Q: What does r2SCAN meta-GGA give for CoNi3 [Pmm2]?
A: The site moments (Co) is 2.04 μB.
Experimentally, CoNi3 (alloy, Fm-3m) has an ordered moment of 1.9 μB (for Co, neutron diffuse scattering).

Q: What does HSE06 hybrid DFT give for Li3Pt3O8 [R-3m]?
A: The calculated band gap is 0.00 eV.

Q: What does r2SCAN meta-GGA give for Ta3Al3C [Fd-3m]?
A: The unscreened plasma energy of free electrons is 2.90 eV, the lowest plasmon is 19.89 eV, the sunlight absorbed by an opaque piece is 45 %, the daylight through a 10 nm film is 22 % and the mean interband ε2 from 800 to 2500 nm is 36.

Task: estimate the r²SCAN+U result for Fe2V3P6O24Te [P1].
Answer: volume 12.3 Å³ per atom

Q: What does r2SCAN meta-GGA give for La8CoNiRh2 [Cmmm]?
A: The resistivity times mean free path along worst axis is 30.7 ×10⁻¹⁶ Ω m².

Q: What does r²SCAN+rVV10 give for Tl3TbY2Te6 [C2/m] (remark: 4f levels left out)?
A: The energy above hull is 0.0 meV/atom, the density is 6.96 g/cm³ and the formation energy with spin-orbit coupling is -1.207 eV/atom.

Task: estimate the r²SCAN+U result for NaCuNiF6 [P-31c].
Answer: largest spin moment within a sphere 1.77 μB

Q: What does r²SCAN+rVV10 shifted to the HSE06 gap give for RaN [C2/m]?
A: The refractive index at 589 nm (nearly perpendicular to the ac plane) is 2.67, the refractive index at 589 nm (at 18° from c) is 3.11 and the refractive index at 589 nm (at 20° from a) is 3.39.

Q: What does r2SCAN meta-GGA give for Ca2RhIrGe4 [Amm2]?
A: The calculated band gap is 0.00 eV.

Q: What does r2SCAN meta-GGA give for PaVO4 [Cmmm]?
A: The effective density of valence states at 300 K is 7.8e+19 per cm³, the distance to the next valence band of its spin is 0.87 eV and the distance to the valence top of the other spin is 1.77 eV.

Task: estimate the r²SCAN + spin-orbit coupling result for MoCr [Pm-3m].
Answer: spin magnetisation 0.10 T

Task: estimate the r2SCAN meta-GGA result for YIn2 [Cmmm].
Answer: volume 25.4 Å³ per atom

Q: What does r²SCAN+rVV10 give for Ca3Pd2Bi3 [Cmcm]?
A: The absorption of a small sphere in water (400 to 700 nm) is 15 μm²/μm³ and the absorption of a small sphere in water (700 to 1350 nm) is 6.3 μm²/μm³.

Task: estimate the r2SCAN meta-GGA result for Cs3Ba2CeO6 [C2/m].
Answer: mean Bader basin volume (Cs) 32.8 Å³, mean Bader basin volume (Ba) 25.0 Å³, mean Bader basin volume (Ce) 16.2 Å³ and mean Bader basin volume (O) 16.9 Å³

Q: What does r2SCAN meta-GGA give for Y2Au3InAl4 [P-4m2]?
A: The states at the Fermi level per eV per atom of its element (Y 4d) is 0.61, the states at the Fermi level per eV per atom of its element (Au 5d) is 0.071, the states at the Fermi level per eV per atom of its element (In 5s) is 0.031, the states at the Fermi level per eV per atom of its element (In 5p) is 0.19 and the states at the Fermi level per eV per atom of its element (Al 3p) is 0.25.

Q: What does r2SCAN meta-GGA give for V3Mn2Fe [P4/mmm]?
A: The resistivity times mean free path along worst axis is 13.0 ×10⁻¹⁶ Ω m² and the spin polarisation of current is 82 %.

Task: estimate the r2SCAN meta-GGA result for Sr2ScPd4Ga3 [P-4m2].
Answer: elastic constant (C11) 95.4 GPa, elastic constant (C12) 61.7 GPa, elastic constant (C13) 75.5 GPa, elastic constant (C33) 113 GPa, elastic constant (C44) 29.9 GPa and elastic constant (C66) 20.3 GPa

Q: What does HSE06 hybrid DFT give for SrZnF4 [I4/mcm]?
A: The calculated least direct gap is 7.06 eV and the calculated band gap with spin-orbit coupling is 6.89 eV.

Q: What does r²SCAN+rVV10 give for YBiPdSe3 [Cmcm]?
A: The formation energy is -1.05 eV per atom.

Q: What does r²SCAN+rVV10 give for KLiCu2Cl4 [I222]?
A: The elastic constant (C11) is 44.9 GPa, the elastic constant (C12) is 13.3 GPa, the elastic constant (C13) is 12.4 GPa, the elastic constant (C22) is 27.4 GPa, the elastic constant (C23) is 9.3 GPa and the elastic constant (C33) is 25.5 GPa.

Task: estimate the r2SCAN meta-GGA result for Ni6CuAl [P4/mmm].
Answer: elastic constant (C11) 263 GPa, elastic constant (C12) 173 GPa, elastic constant (C13) 170 GPa, elastic constant (C33) 272 GPa, elastic constant (C44) 134 GPa and elastic constant (C66) 138 GPa

Q: What does r²SCAN shifted to the HSE06 gap give for ordered Sn0.25Ge0.25Si0.5 [I-42d]?
A: The refractive index at long wavelengths is 3.64, the electronic permittivity is 13.2, the refractive index at 589 nm is 4.63, the birefringence at long wavelengths is 0.015, the birefringence at 589 nm is 0.013 and the onset of direct absorption at 1 per μm is 1.89 eV.

Q: What does r2SCAN meta-GGA give for Y2Pt12Si7 [P-3]?
A: The bulk modulus is 198 GPa.

Task: estimate the r²SCAN+U result for InPuF6 [Fm-3m].
Answer: mean Bader basin volume (In) 11.2 Å³, mean Bader basin volume (Pu) 19.6 Å³ and mean Bader basin volume (F) 17.6 Å³